First-principles data

Compound, Space group, System, measured, Functional, Remark, Result
hexagonal ordered NiAs₀.₅Sb₀.₅, No. 187, uniaxially strained by +3% along [112̄0], -, MACE-MPA-0 (machine-learned potential), -, volume 16.3 Å^3/atom
monoclinic Ge1 In1 Sb3 Sn1 Te8, No. 6, -, -, hybrid DFT (HSE06), -, calculated energy band gap 0.00 eV
Sn5MgS6, P4mm, -, -, r2SCAN+rVV10, -, enthalpy of formation -0.56 eV per atom
příbramite (CuSbSe2), Pnma, +3% biaxial strain in the (001) plane, -, MACE-MPA-0 (machine-learned potential), -, volume 25.1 Å^3/atom
Cr3Si, Pm-3n, -, -, DFT-PBEsol, -, density of states at the Fermi level 0.724 states/eV per atom
Ge3Si3N8, C2, +2% biaxial strain in the (010) plane, -, DFT-PBE, -, volume 10.9 Å^3/atom
rhombohedral Au2 In3 Sn1, No. 166, R3̄m atomic arrangement with 25% mixed pairs, -, r2SCAN+SOC, -, calculated energy band gap 0.00 eV
monoclinic ordered Si₀.₅Ge₀.₁₂₅Sn₀.₃₇₅, No. 8, ε_biax = -4.5% in the (001) plane, -, SevenNet-0 (machine-learned potential), doubtful: it relaxed to a cell whose proportions differ from the given one's by over 8%, volume 24.7 Å^3/atom
tetragonal Ba2 I6 Na1 Tl1, No. 123, -, -, DFT-PBEsol, without LO-TO splitting, top zone-centre optical mode 133 cm-1
B2 RuAl, Pm-3m, +1% biaxial strain in the (111) plane, "unstrained RuAl (Pm-3m): a = 2.992 Å (diffraction); unstrained RuAl (CsCl type (B2), Pm-3m): density 7.87 g/cm³ (theoretical density)", DFT-PBEsol, -, lattice parameter along the a axis 2.990 Å; ρ 7.954 g/cm³; mean nearest-neighbour distance 2.562 Å; shortest Ru–neighbor distance in the first coordination shell 2.562 Å; longest Ru–neighbour distance in the first coordination sphere 2.599 Å; strain component in the direction normal to (111) -0.614 %
monoclinic ordered Sn₀.₅Si₀.₅O₂, No. 4, -, -, DFT (r2SCAN), doubtful, directionally averaged hole effective mass (harmonic mean) 5.334 m_e
trigonal Br1 Cu1 I1 Li1, No. 156, -, -, PET-MAD-S 1.6 (machine-learned potential), -, isotropic shear modulus μ (Hill approximation) 7.07 GPa; Young's modulus (Voigt–Reuss–Hill average) 19.67 GPa; elastic modulus C11 46.99 GPa; elastic modulus C12 29.32 GPa; elastic modulus C13 19.75 GPa; elastic modulus C33 41.54 GPa
rhombohedral C2 Ta1 Y1, No. 166, -, -, DFT-PBE, without LO-TO splitting, top zone-centre optical mode 664 cm-1
orthorhombic ordered AlP₀.₂₅Sb₀.₇₅, No. 25, "under biaxial strain of +2% in the (001) plane, other dimensions fixed", -, DFT-PBEsol, -, average electron effective mass 0.16 m_e
CoVSi2, Pmmm, -, -, PET-OMat-S (machine-learned potential), -, isotropic shear modulus μ (Hill approximation) 37.17 GPa; Young's modulus (Voigt–Reuss–Hill average) 104.4 GPa
orthorhombic O4 Ti1 V1, No. 47, "under biaxial strain of -1.5% in the (001) plane, other dimensions fixed", -, DFT (r2SCAN), -, total magnetic moment per atom 0.17 μB/atom
hexagonal Au1 C6, No. 191, -, -, PET-OMAD-S (machine-learned potential), -, enthalpy of formation 0.42 eV per atom
monoclinic Cu1 Ga1 O8 W2, No. 3, -, -, PBE0, -, calculated energy band gap 2.25 eV
orthorhombic Bi1 Cl2 Cu1 Se1, No. 63, ε_biax = +2.4% in the (001) plane, -, r2SCAN+D3(BJ), -, longest Cl–neighbour distance in the first coordination sphere 2.922 Å; strain component in the direction normal to (001) -1.436 %
marcasite-type osmium diphosphide, -, -, -, DFT-PBEsol, doubtful, static k value 30.0
defect chalcopyrite zinc gallium selenide, -, -, "band gap 2.2 eV (defect chalcopyrite, 298 K, approximate)", PBE+U, -, calculated direct band gap 1.616 eV
SnC, P63mc, -, -, DFT-PBEsol, -, volume 15.9 Å^3/atom
AuSb2, Pa-3, -, -, PW91, -, electronic density of states near the Fermi level (within about 0.4 eV) 0.426 states/eV per atom
tetragonal Co1 Cu1 Ni1 Pt1, No. 99, with the lattice vectors of CoPtPdNi, -, DFT-PBEsol, -, calculated energy band gap 0.00 eV